Simulation summary

* LiCuSi in P63/mmc: r2SCAN r2SCAN square-wire resistivity ρ (w = 8 nm, T = 300 K) 23.5 micro-ohm cm
* Co2NiB(201) surface in No. 62: r2SCAN work function φ 4.79 eV
* Zn15Al4O20 in I-4: r2SCAN, for the best-conducting or the mean polarisation energy of the first plasmon for the polarisation of highest conductivity or averaged over polarisations 1.59 eV
* Be3Fe2Si6O18 in No. 192: r2SCAN+U shear modulus 72 GPa, elastic modulus 189 GPa
* Hg3O2 in Cc: r2SCAN+D4 V/N 18.4 Å³ per atom
* PtSnO4 in No. 109, temperature: 300: HSE06 κL,c (300 K, BTE, HSE06) 48.09 W/(m K)
* LiBiHgAl2Te3 in Pmm2: r2SCANh theoretical electronic band gap 0.28 eV
* V2W2O11 in No. 2: r2SCAN+U high-frequency dielectric constant 5.45, lowest optic-mode frequency ω_opt,min 34 cm^-1, ω_max(Γ) with LO–TO splitting 1076 cm^-1, refractive index for light polarised along the slowest principal axis 2.51, max. principal BEC of W 11.02 e
* NaTaO2 in No. 194, temperature: 300: r2SCAN c-axis lattice thermal conductivity at 300 K from the Boltzmann transport equation with r2SCAN 7.14 W/(m K)
* Ir6Sn5Bi in No. 189: phonons alone in r2SCAN, at 300 K r2SCAN electron mean free path at 300 K 11.0 nm
* LiBiSe2 in No. 92: r2SCAN+rVV10 V/N 24.1 Å³ per atom
* Al2VS4 in No. 166: r2SCAN+rVV10 theoretical density 2.78 g/cm³, E_hull (compound itself excluded from the hull) 19 meV per atom, cohesive energy 4.80 eV/atom
* Bi2GeS4 in No. 166: r2SCAN+D4 net magnetization 0.00 Bohr magnetons per atom
* AlSbO4 in I41md, temperature: 300: HSE06 κL,c (300 K, BTE, HSE06) 30.97 W/(m K)
* Zr2Mo3Ge4 in P21/c: r2SCAN shear modulus 84 GPa, elastic modulus 218 GPa
* TaNiAl(111) surface in No. 216, treated as non-magnetic: r2SCAN (remark: may be polar) surface energy 2.43 J/m2
* Ba2SrC6F5 in No. 187: r2SCAN compression modulus 109 GPa
* Ti7MnFe16Si8 in Fm-3m: r2SCAN V/N 11.2 Å³ per atom
* ZnCo2Se4(101) surface in No. 12, treated as non-magnetic: r2SCAN+rVV10 surface energy 0.52 J/m2
* rutile magnesium fluoride: r2SCAN ΔHf -3.83 eV/atom [observed: formation enthalpy -263.5 kcal/mol (single crystal, 298 K)]
* CaCu2Si2(112) surface in No. 139: r2SCAN work function φ 4.28 eV
* ZnIn(10-10) surface in No. 194: r2SCAN+rVV10 work function φ 4.13 eV
* Ga6O3N4(010) surface in No. 44: r2SCAN ionization potential 7.20 eV
* discandium carbide (Sc2C) in No. 164: HSE06 theoretical electronic band gap 0.00 eV
* hexagonal tantalum diboride(11-22) surface: r2SCAN surface energy 1.71 J/m2
* Li8Ti3TaN8(0001) surface in No. 164: r2SCAN surface energy 0.32 J/m2
* ordered K0.5Na0.5GaSb4 in No. 31: r2SCAN+rVV10 V/N 31.3 Å³ per atom
* NaVO3 in Cc: HSE06 theoretical electronic band gap 3.41 eV [observed: NaVO3 (C2/c): band gap 3.1 eV (powder, 295 K, diffuse reflectance)]
* TaReTe in No. 216: r2SCAN compression modulus 190 GPa
* monoclinic CoGe in C2/m: PBEsol theoretical density 8.52 g/cm³, E_hull (compound itself excluded from the hull) 13 meV per atom, D(EF) 0.55 per eV per atom [observed: density 8.24 g/cm³ (Ni3Sn4 type, pycnometric)]
* La3PdGa3Si2(30-32) surface in No. 189: r2SCAN work function φ 3.32 eV
* Zr5RuSb3(0001) surface in No. 193: r2SCAN surface energy 1.29 J/m2